Benchmark for CaMn2Ge2 (I4/mmm)

Lattice constant c
- calculated, PBEsol: 10.8 Å
- calculated, PBE: 10.99 Å
- lab: 10.88 Å (diffraction)

Lattice constant a
- calculated, PBE: 3.995 Å
- calculated, PBEsol: 3.941 Å
- lab: 4.153 Å (270 K, neutron powder diffraction)
- lab: 4.17 Å (diffraction)

Volume
- calculated, PBEsol: 16.79 Å³/atom
- calculated, CHGNet 0.3.0 (machine-learned potential): 17.5 Å³/atom
- calculated, MACE-MPA-0 (machine-learned potential): 17.51 Å³/atom
- calculated, r2SCAN: 18.9 Å³/atom
- calculated, PBE: 17.58 Å³/atom
- calculated, LDA: 16.12 Å³/atom
- lab: 18.92 Å³/atom (diffraction)